Simulation summary

crystal  symmetry  case  theory  remark  result  lab value
ZrMnPt2 intermetallic  Pmmm  -  PBEsol  not the ground state  N(E) within ~0.4 eV of EF 0.852 states/eV per atom; maximum local spin moment 2.690 μB  -
U2RuGa8  P4/mmm  -  PBEsol+SOC  not the ground state; doubtful  N(E) within ~0.4 eV of EF 1.161 states/eV per atom; maximum local spin moment 0.994 μB; largest magnitude of the atomic orbital moment μL 1.161 μB  -
Al8PtAgGd2Ge4  C2/m  -  PBEsol  -  N(E) within ~0.4 eV of EF 0.514 states/eV per atom; spin polarization near the Fermi level -55.41 %; maximum local spin moment 6.953 μB  -
YNi4B (yttrium nickel boride)  P6/mmm  at p = 2.5 GPa  r2SCAN  -  N(E) within ~0.4 eV of EF 0.546 states/eV per atom  -
TiMo4Se8Te2  P3m1  -  rev-vdW-DF2  -  N(E) within ~0.4 eV of EF 0.493 states/eV per atom  -
La2BiTe (lanthanum bismuth telluride)  Cmme  (001) biaxial strain, ε∥ = +1.5%, ε⊥ = 0  HSE06  -  N(E) within ~0.4 eV of EF 0.413 states/eV per atom; strain-induced change in total energy 6.142 meV atom⁻¹; average in-plane stress (σxx + σyy)/2 (tensile > 0) 1.801 GPa  -
InNiF6  R-3  spins alternating (0001) planes  PBEsol  -  N(E) within ~0.4 eV of EF 0.363 states/eV per atom; maximum local spin moment 0.789 μB; total energy relative to the FM-initialised calculation 40.70 meV per Ni atom  -
Sr2CaMgCu4Sb4  C2/m  -  HSE06  -  N(E) within ~0.4 eV of EF 0.051 states/eV per atom  -
Cr3S4 (chromium sulfide)  R-3  -  PBEsol  doubtful: the average over energy may be far from the value at the Fermi level itself, and can even change the other way  N(E) within ~0.4 eV of EF 0.627 states/eV per atom  -
USb2 (uranium antimonide)  P4/nmm  -  HSE06  -  N(E) within ~0.4 eV of EF 0.314 states/eV per atom; maximum local spin moment 2.063 μB  ordered moment 1.88 μB (for U)
NiNbGe2 (nickel niobium germanide)  P4/nmm  antiferromagnetic order between adjacent (100) planes  PBEsol  doubtful: the average over energy may be far from the value at the Fermi level itself, and can even change the other way  N(E) within ~0.4 eV of EF 0.612 states/eV per atom  -
ZrSnTe10  Amm2  at 8 GPa  LDA  -  N(E) within ~0.4 eV of EF 0.446 states/eV per atom  -
UAu2  Cmmm  +2% biaxial strain in the (001) plane  PBEsol  -  N(E) within ~0.4 eV of EF 1.560 states/eV per atom; average in-plane stress (σxx + σyy)/2 (tensile > 0) 5.652 GPa  -
MoTaSi2C4  P3m1  P3m1-type order, 20% pairs of dissimilar atoms  optB88-vdW  -  N(E) within ~0.4 eV of EF 0.397 states/eV per atom  -
Sr2YScAg4Zn4  C2/m  -  PBEsol  -  N(E) within ~0.4 eV of EF 0.730 states/eV per atom; modulus of rigidity (Hill average) 17.47 GPa; Young's modulus (Voigt–Reuss–Hill average) 47.36 GPa; Voigt-Reuss-Hill Poisson ratio ν_VRH 0.355; aggregate compressional wave velocity VP 3.515 km/s; transverse acoustic velocity vT in polycrystalline form 1.667 km/s  -
Ni2Cu4Al9 intermetallic  P-3m1  at p = 5 GPa  MS-PBEl  -  N(E) within ~0.4 eV of EF 0.226 states/eV per atom  -